Simulation summary

* NaBiO3 [R3c]: r²SCAN volume 13.2 Å³ per atom [measured: NaBiO3 (R-3): volume = 14.30 Å³/atom (diffraction)]